Q: What does PBE+D3(BJ) give for MoSbF (P-6m2)?
A: The magnetization M is 0.34 μB/atom.

Q: What does DFT-PBEsol give for Sr2SnPbO6 (I4/m)?
A: The volumetric mass density is 7.084 g/cm3, the average nearest-neighbor distance is 2.175 angstrom, the a is 5.753 angstrom, the c lattice constant is 8.458 angstrom and the average distance from the Pb site to its 6 nearest neighbors is 2.159 angstrom.

Q: What does DFT-PBE give for SiWO5 (I4mm)?
A: The enthalpy of formation is -2.18 eV/atom.

Q: What does DFT-PBE give for MnSnBi (Fmmm) (-0.75% biaxial strain in the (010) plane)?
A: The distance from Mn to its farthest first-shell neighbor is 2.951 angstrom and the relative change in the (010) interplanar spacing is 0.546 %.

Q: What does DFT-r2SCAN give for TiSiO4 (Cc) (remark: doubtful)?
A: The average electron effective mass is 3.84 mₑ.

Q: What does DFT-PBE give for a two-dimensional crystal of BaBi2Te4?
A: The CBM depth below vacuum is 4.59 eV.

Q: What does DFT (LDA) give for SnGe3S4 (C2/m) (-1% biaxial strain in the (001) plane)?
A: The E_strained − E_unstrained is 1.844 meV atom⁻¹ and the half-trace of the in-plane stress tensor (compression negative) is -1.437 GPa.

Q: What does DFT-PBEsol give for HfRe2 (P6_3/mmc) (-0.75% biaxial strain in the (0001) plane)?
A: The relative change in the (0001) interplanar spacing is 0.726 %.

Task: estimate the DFT-PBE result for SrPbAsI (Pmm2) (at 0.5 GPa).
Answer: mean atomic volume 46.9 A^3/atom

Task: estimate the DFT-PBE result for Sr2NbTiO6 (P4/mmm) (-0.8% uniaxial strain along [001]).
Answer: mean atomic volume 12.8 A^3/atom

Q: What does PET-OMAD-S (machine-learned potential) give for ScRuP (P-62m) (+2% biaxial strain in the (0001) plane, other dimensions held)?
A: The E_strained − E_unstrained is 14.73 meV atom⁻¹ and the half-trace of the in-plane stress tensor (compression negative) is 7.716 GPa.

Task: estimate the DFT-PBEsol result for tetragonal La2CoO4 (I4/mmm).
Answer: average DOS within approximately ±0.2 eV of the Fermi level 0.306 states/eV per atom, spin polarization P close to the Fermi level -73.02 % and maximum local spin moment 1.853 μ_B
As measured, La2CoO4 (phase not stated) has an ordered moment of 2.9 μB (single crystal, for Co, same in both magnetic phases, not corrected for zero-point reduction, neutron diffraction).

Q: What does DFT-r2SCAN give for TaSbO5 (I4mm)?
A: The enthalpy of formation is -2.05 eV/atom.

Task: estimate the DFT-PBEsol result for RhZr (Pm-3m).
Answer: mean atomic volume 17.3 A^3/atom
In experiments on RhZr (Pm-3m), the volume is 17.24 Å³/atom (diffraction).

Q: What does DFT-r2SCAN give for Mg3ZnSe4 (R-3m)?
A: The average electron effective mass is 0.28 mₑ.

Q: What does PET-MAD-S 1.6 (machine-learned potential) give for PbZrO3 (P4mm) (+1% biaxial strain in the (001) plane) (remark: without LO-TO splitting)?
A: The highest-frequency Γ mode without LO–TO splitting is 549 cm-1.